Computed values

| compound | symmetry | system | measured | theory | remark | result |
|---|---|---|---|---|---|---|
| Ga3PAsSb | P3m1 | -1.5% biaxial strain in the (0001) plane | - | DFT-LDA | - | energy relative to the unstrained cell 5.262 meV/atom; mean in-plane stress, positive in tension -2.480 GPa |
| CsKCrF6 | F-43m | - | - | PW91 | doubtful: it includes the strain energy of another functional's geometry | formation energy -2.7 eV per atom |
| ordered Mg0.5Zn0.5O | P4/mmm | +3% isotropic strain within the (001) plane | Mg0.5Zn0.5O (alloy): band gap 4.5 eV (film, metastable solid solution) | PBE0@PBE | - | calculated band gap 3.9 eV |
| Cu3Sn | P6_3/mmc | -3% isotropic strain within the (0001) plane | - | PET-OMat-S (machine-learned potential) | - | energy relative to the unstrained cell 12.13 meV/atom; mean in-plane stress, positive in tension -4.292 GPa |
| Mn2Os2O9 | Fdd2 | - | - | PBE+U | - | formation energy -1.5 eV per atom |
| anti-K2NiF4-type Ca4Bi2O | - | +3% uniaxial deformation along [001], cell otherwise fixed | - | MACE-MPA-0+D3(BJ) (machine-learned potential) | - | energy relative to the unstrained cell 5.383 meV/atom; uniaxial stress, positive in tension 2.116 GPa |
| cubic BaZrO3 | Pm-3m | +2.4% uniaxial strain along [001], other dimensions held | unstrained BaZrO3 (cubic perovskite, Pm-3m): band gap 4.76 eV (UV-visible transmittance) | PBE0@PBE | - | calculated band gap 5.6 eV |
| Cd3Hg3SeTe5 | Cm | - | - | GGA-PBEsol | - | density 6.850 g/cm³; mean distance to the nearest neighbour 2.760 Å; lattice constant a 23.64 Å; lattice constant b 4.565 Å; lattice constant c 7.888 Å; β of the conventional cell 109.4 ° |